Calculations on TaCo3S4 in P-43m with GGA-PBEsol (remark: not the ground state; doubtful: the run may have ended in a false, metastable or unconverged electronic or spin state) yield a magnetic moment per atom of 0.7 Bohr magnetons per atom.

Calculations on hcp Al in No. 194 with HSE12s yield a theoretical bandgap energy of 0.0 eV. As measured, Al (phase not stated) has a band gap of 0 eV (a metal, no gap).

With r²SCAN, we obtain for Ga5Al3Si4O20 in No. 1 a ⟨ε∞⟩ of 2.892 and a static refractive index n(0) averaged over directions of 1.701.

With GGA-PBEsol, we obtain for Ta3ZrGe2 in No. 42 a bulk elastic modulus of 191 GPa.

Calculations on YAgSn in F-43m with PET-OMat-S (machine-learned potential) yield an isotropic shear modulus μ (Hill approximation) of 32.33 GPa, a Hill-averaged Young's modulus of 83.72 GPa, a C11 of 102.0 GPa, a C12 of 51.03 GPa, a C44 of 37.88 GPa and a Poisson's ratio (Hill) of 0.295.

Calculations on P2Se in No. 11 with r²SCAN+D3(BJ) yield a reciprocal of the direction-averaged inverse hole effective mass of 0.373 m_0.

Calculations on Sc2N in P63mc (+3.6% biaxial strain in the (11-20) plane, other dimensions held) with GGA-PBEsol yield a lowest optical phonon frequency at Γ (imaginary shown as negative) of 40.54 1/cm.

Calculations on Ruddlesden–Popper Ti3Sr4O10 (-1.6% biaxial strain in the (110) plane) with MACE-MPA-0 (machine-learned potential) yield a strain energy of 6.398 meV per atom and a mean in-plane stress (negative in compression) of -5.067 GPa.

Calculations on vacancy-ordered double perovskite SnCs2Br6 with GGA-PBEsol yield a volume of 35 Å³/atom.

With PET-MAD-S 1.6 (machine-learned potential), we obtain for Ru2MoNb3 in No. 65 (+0.75% biaxial strain in the (001) plane) (remark: without LO-TO splitting) an ω_max(Γ) of 224 1/cm.

Calculations on GaV4SiN2 in No. 187 with MS2 yield an average DOS within approximately ±0.2 eV of the Fermi level of 0.824 states/eV per atom.

Calculations on Co2Mo in No. 71 with r²SCAN yield a lattice constant a of 2.595 angstrom, a cell parameter along the b axis of 3.660 angstrom, a unit-cell edge length c of 7.764 angstrom, a mass density of 9.629 g cm⁻³, an average nearest-neighbour interatomic distance of 2.539 angstrom and a shortest Co nearest-neighbour distance of 2.539 angstrom.

With r²SCAN+D4, we obtain for CuLi4Br5 in No. 160 a ΔEf of -1.6 eV per atom.

With GGA-PBEsol, we obtain for Ac2O2Se in No. 164 an ε(0) of 15.

With GGA-PBEsol, we obtain for In3AlAs4 in P-4m2 a ΔEf of -0.2 eV per atom.

With GGA-PBEsol, we obtain for YGaO3 in Pcca a ΔEf of -2.7 eV per atom.

Calculations on Pd2LaBaP2 in No. 164 (at 6 GPa) with HSE06 yield a theoretical bandgap energy of 0.0 eV.

Calculations on Ca3AsIBr2 in No. 123 with r²SCAN+D3(BJ)+SOC yield a ΔEf of -2.1 eV per atom.

With r²SCAN, we obtain for PbCdAs2 in No. 115 a mass density of 6.490 g cm⁻³, an average nearest-neighbour interatomic distance of 2.669 angstrom, a lattice constant a of 4.404 angstrom, a unit-cell edge length c of 6.192 angstrom and a mean distance d_avg of the 4 nearest atoms from the Pb site of 2.740 angstrom.

With r²SCAN+SOC, we obtain for SrCa2Cu in P4mm an average DOS within approximately ±0.2 eV of the Fermi level of 0.902 states/eV per atom and a mean Fermi velocity ⟨vF⟩ of 3.581 10⁵ m/s.

Calculations on ordered SrGa0.5Al0.5 in No. 160 with r²SCAN-L yield an average DOS within approximately ±0.2 eV of the Fermi level of 0.511 states/eV per atom.

With BLYP, we obtain for RuMo2 in No. 67 an average DOS within approximately ±0.2 eV of the Fermi level of 1.101 states/eV per atom.

Calculations on HfSnO3 in No. 160 with HSE06 yield a theoretical bandgap energy of 3.7 eV.

Calculations on Zn6Au2AgHf3 in No. 71 with r²SCAN yield a longitudinal sound speed in the polycrystalline material of 3.813 km s⁻¹, a vt (polycrystal) of 1.724 km s⁻¹ and a Debye temperature ΘD from the average sound velocity of 228.6 K.

Calculations on Fe5Zr in No. 216 (at 5 GPa) with PBEsol+DMFT yield a largest long-lived d-shell local moment in the paramagnetic state of 2.496 μB and a max. instantaneous d moment of 2.749 μB.

Calculations on Sc2Hg2Ag2TeS5 in No. 1 with GGA-PBEsol yield a volume of 25 Å³/atom.

With B3PW91, we obtain for Bi2Si2O7 in No. 12 a theoretical bandgap energy of 3.9 eV.

Calculations on Mo5Nb2Ta in No. 139 (-1% biaxial strain in the (001) plane) with GGA-PBEsol yield an average DOS within approximately ±0.2 eV of the Fermi level of 0.532 states/eV per atom, a strain energy of 4.622 meV per atom and a mean in-plane stress (negative in compression) of -4.733 GPa.

Calculations on SnMgO3 in No. 11 with r²SCAN yield a mass density of 4.857 g cm⁻³, an average nearest-neighbour interatomic distance of 1.996 angstrom, a lattice constant a of 5.403 angstrom, a cell parameter along the b axis of 3.241 angstrom, a unit-cell edge length c of 7.823 angstrom and a conventional-cell β of 107.6 deg.

With SevenNet-l3i5+D3(BJ) (machine-learned potential), we obtain for GeScSbSe in No. 156 a lowest optical phonon frequency at Γ (imaginary shown as negative) of -30.28 1/cm.

Calculations on tetragonal zircon BiVO4 in I41/amd with PBEsol+U yield a volume of 14 Å³/atom. Experiment gives BiVO4 (I41/amd) a volume of 14.63 Å³/atom (diffraction).

With HSE06, we obtain for MnIn2S2Se2 in P1 (on the lattice of MnGa2S2Se2) an average nearest-neighbour interatomic distance of 2.438 angstrom and a mean distance d_avg of the 4 nearest atoms from the In site of 2.498 angstrom.